Calculated properties

- NaLaZn3CdP4 (space group Pm): DFT (LDA) (remark: doubtful: it includes the strain energy of another functional's geometry) mixing enthalpy with respect to P2/m NaLaCd4P4 and P2/m NaLaZn4P4 25.41 meV atom⁻¹
- In2SSe (space group P-3m1), ultrathin sheet, 1-layer slab: DFT (LDA) computed band-gap energy 1.60 eV
- fcc Au(001), d_slab = 8.3 Å: DFT-PBEsol surface formation energy 1.19 J/m2 [lab value: Au (Fm-3m): mean surface energy 1.41 J/m² (at melting point, in vacuum, zero creep)]
- Co2In9K (space group P6/mmm): DFT-PBEsol density of states N(E) averaged over approximately EF ± 0.4 eV 0.377 states/eV per atom
- CdHg2Te5Zn2(010) (space group Cm), d_slab = 6.6 Å: PET-OMat-S (machine-learned potential) surface formation energy 0.17 J/m2
- AgAu3Hg4Te4I4 (space group Pm): PET-OMAD-S (machine-learned potential) Voigt–Reuss–Hill shear modulus 8.77 GPa, Young's modulus E in the Hill approximation 23.66 GPa, max. Γ phonon freq. (computed cell) 185.6 cm-1
- CHfN2Ti2(10-10) (space group P-3m1), d_slab = 5.3 Å: WC electron work function 3.62 eV
- rh-In2O3(0001), d_slab = 4.9 Å: PBE+D3(BJ) ionization potential 5.48 eV [lab value: In2O3 (Ia-3): ionisation energy 8.15 eV]
- AlGaN2, (100)-cut slab, ~10 Å thick ({11-20} of the parent hexagonal lattice), outermost Al replaced by Sc: DFT-PBE electron affinity (EA) 2.29 eV
- AlAs3In4Sb2 (space group C2): PET-OMat-S (machine-learned potential) atomic volume 30.9 Å3/atom
- orthorhombic LaO3Sc(100) (space group Pnma), d_slab = 11.5 Å: r2SCAN+D3(BJ) surface formation energy 1.48 J/m2
- Ge3Si (space group R3m), Si_{Ge}⁰ center (next to 3 Ge and 1 Si), supercell of 28 atoms: DFT-PBEsol average outward breathing displacement of the defect's nearest neighbours -0.040 Å, greatest distance moved by any host atom 0.041 Å
- Hf3Se8Zr (space group C2/m), ultrathin sheet, 1-layer slab: PET-OMAD-S+D3(BJ) (machine-learned potential) energy of cleavage 0.72 J/m2
- SiTi (space group Cmmm), V_{Si}⁰ center, Ti-rich limit, 32-atom supercell: WC (remark: doubtful: it includes the strain energy of another functional's geometry) defect formation enthalpy ΔHf 1.13 eV
- TaRu3 (space group Pm-3m), (111) surface, 4.5 Å film: DFT (r2SCAN) average nearest-neighbor distance ⟨dNN⟩ 2.557 Å, film thickness (nucleus to nucleus) 2.085 Å, minimum distance between any two atoms 2.557 Å
- NbSSe (space group P-3m1): PBE+D3(BJ) density of states N(E) averaged over approximately EF ± 0.2 eV 0.884 states/eV per atom
- GeSn3O8 (space group Immm), Cl substituting for O (site 3 of 3), 1 in 16: DFT (r2SCAN) energy of substitution 4.36 eV
- C4NbSi2Ta (space group P3m1), Ga_{Si} center (site 1 of 2), 1 of 8 replaced: PW91 density of states N(E) averaged over approximately EF ± 0.4 eV 0.351 states/eV per atom
- H3Li2Rb(11-20) (space group P-3m1), d_slab = 8.3 Å: hybrid DFT (HSE06) (remark: doubtful: the cells may differ in a second way, such as a distortion that only some of them made, so their differences needn't come from the stated change) ionization potential 3.99 eV
- InGaTe2 (space group R-3m), (11-20) surface, 4.2 Å film: DFT-PBEsol average nearest-neighbor distance ⟨dNN⟩ 2.789 Å, film thickness (nucleus to nucleus) 2.628 Å, minimum distance between any two atoms 2.666 Å
- SrPbHfZrO6 (space group R3m): DFT-PBE atomic volume 14.6 Å3/atom
- Al3CuRu (space group I4mm), Pb_{Al} center (next to 2 Al, 4 Cu and 4 Ru), 1 of 15 replaced: DFT-PBE a-axis length 3.217 Å, c-axis lattice parameter 14.00 Å, average distance from the dopant site to its 10 nearest neighbors 2.843 Å, volumetric strain based on volume per atom 3.909 %
- Al2InP3(100) (space group I-4m2), d_slab = 7.9 Å: PET-OMat-S+D3(BJ) (machine-learned potential) surface formation energy 1.02 J/m2
- scheelite GeO4Zr(001), d_slab = 10.5 Å: DFT (LDA) electron affinity (EA) 3.99 eV
- C2NbTa (space group P-6m2), V_{Ta}⁰ center, 36-atom cell, μi = μi(pure element): DFT-PBEsol defect formation enthalpy ΔHf 4.58 eV
- Cu3MnNi4 (space group I4/mmm), Pd_{Cu} center (next to 4 Cu and 8 Ni), dopant: Pd, 16.7%: DFT (r2SCAN) (remark: doubtful) density of states N(E) averaged over approximately EF ± 0.4 eV 0.748 states/eV per atom, spin polarization near the Fermi level -51.27 %
- Ag2NbO6Ta (space group R-3): DFT (LDA) computed band-gap energy 1.31 eV
- GaInSTe, ultrathin sheet: DFT-PBE (remark: doubtful) electron affinity (EA) 3.85 eV
- GeHf2O8Sn (space group I-4m2): MACE-MPA-0 (machine-learned potential) atomic volume 12.7 Å3/atom
- NTa, (11-20)-cut slab, thickness ~7 Å, Nb replacing the outermost Ta atoms: DFT (r2SCAN) electron work function 4.08 eV
- stishovite (SiO2) (space group P42/mnm), (110) surface, 15.0 Å film: PBE+D3 computed band-gap energy 3.74 eV [lab value: bulk SiO2 (P42/mnm): optical gap 8.75 eV (single crystal, 290 K, optical absorption threshold)]
- Cd2Zn4S3Te3 (space group Cm), neutral Te vacancy (site 1 of 3), 36-atom cell: DFT-PBEsol computed maximum gap around the Fermi energy 1.203 eV, computed energy separation between the highest filled and lowest empty states 1.203 eV